{"compound": "KNaNiF4", "space_group": "I4mm, #107", "method": "DFT (PBEsol)", "volume [Å³/atom]": 13.8}
{"compound": "BaSe3", "space_group": "P-421m, #113", "lab value": "volume 28.15 Å³/atom (diffraction)", "method": "DFT (PBEsol)", "volume [Å³/atom]": 26.9}
{"compound": "Si4Ge3Sn", "space_group": "Cm, #8", "system": "+1.6% uniaxial strain along [010]", "method": "GFN1-xTB (tight binding)", "volume [Å³/atom]": 24.0}
{"compound": "Ga5AlN6", "space_group": "Cm, #8", "system": "-1.2% biaxial strain in the (001) plane", "method": "SevenNet-l3i5 (machine-learned potential)", "volume [Å³/atom]": 11.4}
{"compound": "Rb2BrI", "space_group": "P4/mmm, #123", "method": "PET-OMAD-S (machine-learned potential)", "volume [Å³/atom]": 44.7}
{"compound": "HfZrTi2O8", "space_group": "C2/m, #12", "system": "-0.75% uniaxial strain along [001]", "method": "CHGNet 0.3.0 (machine-learned potential)", "volume [Å³/atom]": 11.8}
{"compound": "MgS3", "space_group": "P-421m, #113", "method": "DFT (PBEsol)", "volume [Å³/atom]": 22.6}
{"compound": "alpha-Ta5Si3", "lab value": "volume 15.44 Å³/atom (diffraction)", "method": "PET-OMAD-S (machine-learned potential)", "volume [Å³/atom]": 15.6}
{"compound": "filled skutterudite PrFe4As12", "method": "DFT (PBE)", "volume [Å³/atom]": 17.2}
{"compound": "Hf4Ni7Ge6", "space_group": "Im-3m, #229", "method": "SevenNet-0 (machine-learned potential)", "volume [Å³/atom]": 14.4}
{"compound": "Na3ClI2", "space_group": "P-3m1, #164", "system": "-1.5% biaxial strain in the (0001) plane", "method": "PBE+D3", "volume [Å³/atom]": 28.8}
{"compound": "HfZrAs2P2", "space_group": "Pm, #6", "system": "+2.4% uniaxial strain along [100]", "method": "DFT (PBE)", "volume [Å³/atom]": 18.1}
{"compound": "CrO", "space_group": "P42/mmc", "system": "-0.8% biaxial strain in the (001) plane", "method": "SCAN", "volume [Å³/atom]": 11.4}
{"compound": "BiVSe4", "space_group": "P21/m", "system": "started as P21/m", "method": "PET-OMat-S (machine-learned potential)", "volume [Å³/atom]": 33.2}
{"compound": "Li4Cd2CS2", "space_group": "P4/mmm, #123", "system": "at 1.5 GPa", "method": "PET-OMAD-S (machine-learned potential)", "volume [Å³/atom]": 14.7}
{"compound": "Ge4SeTe3", "space_group": "C2/m, #12", "method": "DFT (PBEsol)", "volume [Å³/atom]": 24.5}
{"compound": "RbCu4Te3", "space_group": "P4/mmm", "system": "+3% biaxial strain in the (001) plane", "method": "PET-MAD-S 1.6 (machine-learned potential)", "volume [Å³/atom]": 24.3}
{"compound": "SnZrS2", "space_group": "R-3m, #166", "method": "DFT (PBEsol)", "volume [Å³/atom]": 21.5}
{"compound": "c-HfO2", "lab value": "volume 11.15 Å³/atom (diffraction)", "method": "AM05", "volume [Å³/atom]": 10.6}
{"compound": "La2MnVO6", "space_group": "P4/mmm", "method": "MACE-MPA-0 (machine-learned potential)", "volume [Å³/atom]": 12.4}
{"compound": "CoPtSi2Ge2", "space_group": "R-3m, #166", "method": "DFT (PBEsol)", "volume [Å³/atom]": 15.1}
{"compound": "α-Si3N4", "space_group": "P31c", "system": "-2% uniaxial strain along [1-100]", "lab value": "unstrained Si3N4 (P31c): volume 10.49 Å³/atom (diffraction)", "method": "DFT (PBEsol)", "volume [Å³/atom]": 10.4}
{"compound": "Tl4PbTe3", "space_group": "I4/mcm, #140", "system": "+1.5% biaxial strain in the (001) plane", "lab value": "unstrained Tl4PbTe3 (I4/mcm): volume 31.96 Å³/atom (diffraction)", "method": "r2SCAN meta-GGA", "volume [Å³/atom]": 34.0}
{"compound": "Al3PAs2", "space_group": "Imm2, #44", "method": "PBEsol+D3(BJ)", "volume [Å³/atom]": 21.8}